## Pb3S2I2 (space group C2/m)
DFT (PBEsol) results
average volume per atom: 33.8 A^3/atom

## trigonal Cd2CaSb2 (space group P-3m1, no. 164)
BEEF-vdW results
average volume per atom: 30.3 A^3/atom
measured: volume = 28.44 Å³/atom (diffraction)

## rhombohedral CaGeIn4S8 (space group R3m, no. 160)
HSE06 hybrid DFT results
average volume per atom: 24.1 A^3/atom

## tetragonal PdAu6 (space group P4/mmm, no. 123)
r2SCAN meta-GGA results
average volume per atom: 18.4 A^3/atom

## Ba2Au4ZnGaIn2 (space group C222), -1% biaxial strain in the (001) plane
MACE-MPA-0 (machine-learned potential) results
average volume per atom: 25.3 A^3/atom

## monoclinic Ge2SSe3 (space group Cm, no. 8)
HSE06+D3(BJ) results
average volume per atom: 26.8 A^3/atom

## Cu6GaGe (space group P-6m2)
r2SCAN meta-GGA results
average volume per atom: 12.3 A^3/atom

## rhombohedral Sn3GeSi6 (space group R3m, no. 160)
rev-vdW-DF2 results
average volume per atom: 25.3 A^3/atom